Simulation summary

According to r2SCAN meta-GGA, AgBiS2 (space group Pnma) has a density of 6.26 g/cm³, a decomposition energy ΔEd (compound minus competing phases) of 21 meV per atom and a cohesive energy of the solid of 3.06 eV/atom. In experiments on AgBiS2 (matildite, P-3m1), the density is 6.9 g/cm³ (measured density).

At the r2SCAN meta-GGA level, monoclinic Gd₂O₃ (space group C2/m, No. 12) shows a G of 62 GPa and a modulus of elasticity of 162 GPa. Measurements on it find a shear modulus of 58.8 GPa (polycrystal, room-temperature moduli extrapolated linearly to zero porosity) and a Young's modulus of 157 GPa (powder, sonic resonance).

According to B3LYP, Al₁₆Cu₁₆GeTe₁₆S₁₅ (space group P1, No. 1) has a mean atomic volume of 24.2 Å³ per atom.

According to r2SCAN meta-GGA, the (101) surface plane of AlOs₄Nb₂Sc (space group P4/mmm, No. 123) has an E_surf of 3.27 J m-2.

At the r2SCANh level, MnMg₂LiN₄ (space group Pmn2₁, No. 31) (without spin polarization) shows a heat of formation of -0.39 eV/atom.

According to r2SCAN meta-GGA, Sc₉Cs₂Te₁₂ (space group P-31m, No. 162) has a net spin moment of 0.00 Bohr magnetons per atom.

At the r2SCAN meta-GGA level, AlZnRh₂ (space group Fm-3m, No. 225) shows a G of 106 GPa and a modulus of elasticity of 272 GPa.

According to r2SCAN meta-GGA, the (310) surface of BeBCN3 (space group C2221) has an E_surf of 2.18 J m-2.

According to r2SCAN, of the electrons alone, at long wavelengths, V₁₂PtMg₅O₃₆ (space group P-1, No. 2) has a real part of the refractive index of 2.337 and an optical birefringence of 0.277.

According to a hydrogen-like model (on r2SCAN's band mass), a substitutional Li impurity at the Zn site in chalcopyrite ZnGeP₂ (remark: a hydrogen-like estimate) has a depth of the defect's deepest level from the nearer band edge of 0.03 eV and an acceptor level above the VBM of 0.03 eV.

According to r2SCAN+rVV10, HfAg₂S₃ (space group P31m, No. 157) has a density of 6.45 g/cm³, a decomposition energy ΔEd (compound minus competing phases) of 20 meV per atom and a cohesive energy of the solid of 4.65 eV/atom.

According to r2SCAN meta-GGA, Ir₂Co (space group P-3m1, No. 164) has a net spin moment of 0.00 Bohr magnetons per atom.